{"formula": "monoclinic LaTaO4", "sg": "P21/c", "xc": "DFT-HSE06", "theoretical least direct gap [eV]": 5.17, "theoretical band gap with spin-orbit coupling [eV]": 5.02}
{"formula": "gallium antimonide", "experiment": "band gap 0.7 eV (cubic, 300 K)", "xc": "QSGW", "least direct gap by QSGW [eV]": 1.17}
{"formula": "Zn4Se3S", "sg": "P-43m", "xc": "DFT-r2SCAN", "formation energy [eV/atom]": -0.9}
{"formula": "triclinic Ca8La8Mn7Fe8RhO48", "sg": "P1", "xc": "r2SCAN+U", "bulk modulus [GPa]": 185}
{"formula": "cubic trinickel silicide", "sg": "Pm-3m", "case": "O in an interstitial position (O(i))", "xc": "DFT-r2SCAN", "binding energy of one added O atom [eV]": -0.98, "volume that one added O atom takes up [Å³]": 12.4, "change of the cell's net moment with one O atom added [μB]": 3.52}
{"formula": "monoclinic K2Sr3Br8", "sg": "C2", "xc": "DFT-r2SCAN", "density [g/cm³]": 3.26, "energy above competing phases [meV/atom]": 36, "cohesive energy [eV/atom]": 3.63}
{"formula": "tetragonal Ca4Sb2Te", "sg": "I-42d", "xc": "derived from HSE06, and from the study of doping limits (r2SCAN+rVV10, against HSE06's band edges)", "span between the two doping limits [eV]": 0.99}
{"formula": "monoclinic Ca2Si5N8", "sg": "Cc", "xc": "DFT-HSE06", "theoretical least direct gap [eV]": 4.90}
{"formula": "orthorhombic MoSiB (150)", "sg": "Cmcm", "xc": "DFT-r2SCAN", "surface energy [J/m2]": 1.1}
{"formula": "matlockite-type calcium fluorobromide", "xc": "DFT-r2SCAN", "formation energy [eV/atom]": -3.3}
{"formula": "monoclinic MnSbSe4", "sg": "C2/m", "xc": "r2SCAN+rVV10", "depth of a free layer's highest filled level below the vacuum's [eV]": 5.31, "step in the vacuum level across a free layer [eV]": 0.00, "theoretical excess of a free layer's band gap over the crystal's [eV]": 0.00, "net moment of a free layer [μB per nm²]": 11.4, "exfoliation energy [meV/Å²]": 20.0}
{"formula": "cubic Sc12Co6In (110)", "sg": "Im-3", "xc": "DFT-r2SCAN", "surface energy [J/m2]": 1.5}
{"formula": "hexagonal CaNd5Mg3 (10-10)", "sg": "P6_3/mcm", "xc": "DFT-r2SCAN", "remark": "on the CaNdMg side of (10−10), O next to Ca and Nd, H to Ca, Mg and Nd, at a higher saddle than the lowest, with the bond at 1.23 Å", "transition-state energy for splitting H2O in r2SCAN [eV]": -0.572}
{"formula": "trigonal BiCo2O6 (2-1-12)", "sg": "P-31m", "xc": "r2SCAN+rVV10", "surface energy [J/m2]": 1.2}
{"formula": "tetragonal Ba5Y8Mn4O21", "sg": "I4/m", "case": "gap: HSE06, wavelength: 589, thickness: 500", "xc": "r2SCAN+U with independent particles and HSE06's gap, at long wavelengths", "long-wave refractive index by independent particles": 2.00, "long-wave birefringence by independent particles": 0.025}
{"formula": "monoclinic HfXe15N16H16O48F32", "sg": "Cm", "xc": "r2SCAN+D4", "formation energy [eV/atom]": -0.7}
{"formula": "rhombohedral Pd8OsSe15", "sg": "R3", "xc": "r2SCAN+rVV10", "volume [Å³/atom]": 20}
{"formula": "HfTi4Te10", "sg": "C2/m", "xc": "r2SCAN+rVV10", "bulk modulus [GPa]": 30}
{"formula": "cubic ordered In1.5Ga0.5O3", "sg": "Ia-3", "case": "neutral O monovacancy (VO)", "xc": "DFT-r2SCAN", "change of the net moment by a vacancy [μB]": 0.00}
{"formula": "PdSn3", "sg": "Cmce", "case": "neutral Sn vacancy", "xc": "DFT-PBEsol", "change of the net moment by a vacancy [μB]": 0.00}
{"formula": "hexagonal CePt4B", "sg": "P6/mmm", "xc": "DFT-r2SCAN", "density [g/cm³]": 15.62, "energy above competing phases [meV/atom]": 22, "cohesive energy [eV/atom]": 6.33, "states at Fermi level [per eV per atom]": 0.75}
{"formula": "BaAu2O4", "sg": "I41/a", "xc": "DFT-r2SCAN", "net magnetic moment [μB/atom]": 0.0}
{"formula": "orthorhombic RbAgSe4", "sg": "P2_12_12_1", "experiment": "band gap 1.58 eV (optical diffuse reflectance)", "xc": "DFT-HSE06", "theoretical least direct gap [eV]": 1.95, "theoretical band gap with spin-orbit coupling [eV]": 1.92}
{"formula": "rhombohedral Nd2Ga2Te", "sg": "R-3m", "xc": "DFT-r2SCAN", "remark": "4f levels left out", "theoretical band gap [eV]": 0.0}
{"formula": "Tl2MnCl4", "sg": "P21/m", "case": "(102) surface", "xc": "r2SCAN+rVV10", "surface energy [J/m2]": 0.2}
{"formula": "monoclinic Hf4CO", "sg": "P2_1/c", "xc": "DFT-PBEsol", "density [g/cm³]": 13.33, "energy above competing phases [meV/atom]": 47, "states at Fermi level [per eV per atom]": 0.34}
{"formula": "Pt5PbSi", "sg": "P4/mmm", "xc": "DFT-r2SCAN", "elongation of the equilibrium shape": 1, "flatness of the equilibrium shape": 1.12, "share of the equilibrium shape on its main form of face [%]": 30, "mean surface energy of the equilibrium shape [J/m²]": 1.44, "formation energy of a 5 nm particle [eV per atom]": -0.233, "sphericity of the equilibrium shape": 0.97}
{"formula": "tetragonal Ba3Ga2O6 (001)", "sg": "I4/mmm", "xc": "DFT-r2SCAN", "semilocal electron affinity [eV]": 2.30, "semilocal ionisation energy [eV]": 3.71}
{"formula": "tetragonal Ca2Eu2In2N (001)", "sg": "I4_1/amd", "xc": "DFT-r2SCAN", "work function [eV]": 3.2}
{"formula": "tetragonal Al2TeSe4", "sg": "I4/m", "xc": "r2SCAN+rVV10", "bulk modulus [GPa]": 27}
{"formula": "orthorhombic Mg2GaPN4", "sg": "Pmn2_1", "xc": "DFT-HSE06", "theoretical band gap [eV]": 4.1}
{"formula": "orthorhombic TiWB2", "sg": "Amm2", "xc": "DFT-r2SCAN", "elongation of the equilibrium shape": 1.03, "flatness of the equilibrium shape": 1.07, "share of the equilibrium shape on its main form of face [%]": 49.7, "mean surface energy of the equilibrium shape [J/m²]": 3.54, "formation energy of a 5 nm particle [eV per atom]": -0.538, "sphericity of the equilibrium shape": 0.94}